Mg3Au2Ag3 (P-62m); AM05; formation energy from the elements: -0.31 eV per atom
ordered Cs0.4Li0.6At (C2/m); optB88-vdW; atomic volume: 42.4 A^3/atom
FeSi-type ReSi; r²SCAN+SOC; formation energy from the elements: -0.25 eV per atom [experiment: formation enthalpy = -10.2 kcal/mol (cubic)]
ScGaZnO4 (R3m); r2SCAN (remark: without LO-TO splitting); highest Γ-point phonon frequency: 665 cm⁻¹
FeB (Cmcm), (001) in-plane biaxial strain of +1.2%; WC; electronic DOS in a window of about ±0.2 eV centered on the Fermi energy: 0.722 states/eV per atom; mean Fermi speed: 2.997 10⁵ m/s; spin polarisation near the Fermi level: -44.83 %; largest local magnetic moment (spin contribution): 1.595 μB [experiment: unstrained FeB (Pnma): ordered moment = 1.1 μB (for Fe, 4 K, magnetisation)]
Cu2Al2SSe3 (C2); PBEsol; transverse sound velocity v_t of the polycrystalline aggregate: 2.596 km s⁻¹; elastic Debye temperature θ_D: 316.6 K
MnO (Cmc21), (001) in-plane biaxial strain of -2%; HSE06; highest Gamma-point phonon wavenumber of the calculated cell: 522.9 cm⁻¹; largest local magnetic moment (spin contribution): 4.192 μB; strain-induced change in total energy: 4.872 meV atom⁻¹; mean in-plane stress (negative in compression): -2.981 GPa [experiment: unstrained MnO (Fm-3m): ordered moment = 5 μB (for Mn, neutron diffraction)]
LiFeF4 (Cmmm), [100] axis strained uniaxially by +0.8%; r2SCAN; net magnetization: 0.00 Bohr magnetons per atom
ordered Ge0.25Si0.75 (P-3m1); PET-OMAD-S (machine-learned potential); lowest zone-centre optic mode frequency (negative when imaginary): 59.73 cm⁻¹
ordered In0.75Ga0.25P (P-43m); PBEsol; formation energy from the elements: -0.24 eV per atom
CuPdAg4 (Pmmm); SevenNet-0 (machine-learned potential); formation energy from the elements: 0.02 eV per atom
Be2Cd2ZnHgS6 (Cm), under +0.75% shear between [100] and [010]; GW (G₀W₀@r²SCAN); calculated E_gap: 2.51 eV
2H-WSe2 (P63/mmc), under +3.6% shear between [11-20] and [0001]; HSE06+D3(BJ); calculated minimum direct energy gap: 1.939 eV [experiment: unstrained WSe2 (2H, P63/mmc): smallest direct gap = 1.78 eV (single crystal, 117 K, A exciton series limit, n = 2 to 5, thickness above 200 nm, exciton absorption series)]
LaFe2P2 (I4/mmm), at 6 GPa; r²SCAN+SOC; electronic DOS in a window of about ±0.2 eV centered on the Fermi energy: 0.652 states/eV per atom
SbPO4 (Cmcm); HSE06; average electron effective mass: 0.92 mₑ
B5N2P2As (Imm2); r2SCAN; atomic volume: 9.5 A^3/atom